Simulation summary

AlCu (No. 123) was studied in GGA-PBEsol, where its V/N equals 13.1 Å3/atom. Experimentally, AlCu (C2/m) has a volume of 14.03 Å³/atom (diffraction).
YSc3In2P5N (No. 12) was studied in GGA-PBEsol, where its enthalpy of formation equals -0.89 eV atom⁻¹.
Bi2InSbS2Te4 (No. 6) was studied in PBE+D3(BJ), where its computed electronic band gap equals 0.38 eV.
Within SevenNet-l3i5 (machine-learned potential), In5GaPSb4As (No. 8) is found to have an enthalpy of formation of -0.16 eV atom⁻¹.
Within revPBE, the (11-20) surface of Al4P2AsSb (R3m) (10.1 Å film) (remark: doubtful: it includes the strain energy of another functional's geometry) is found to have a surface energy γ of 0.58 J/m².
Within r2SCAN+rVV10, S substituting for N (site 7 of 8) in Ge3Si3N8 (Pm) (1 in 16) (remark: doubtful: it includes the strain energy of another functional's geometry) is found to have a substitutional energy of 4.20 eV.
Within r²SCAN, a half-Heusler ScNiSb(1 1 0) slab (thickness t = 10.7 Å) (remark: doubtful: it includes the strain energy of another functional's geometry) is found to have a surface energy γ of 1.53 J/m².
ordered BaSn2.5Ge0.5 (No. 38) was studied in DFT-LDA, where its V/N equals 28.6 Å3/atom.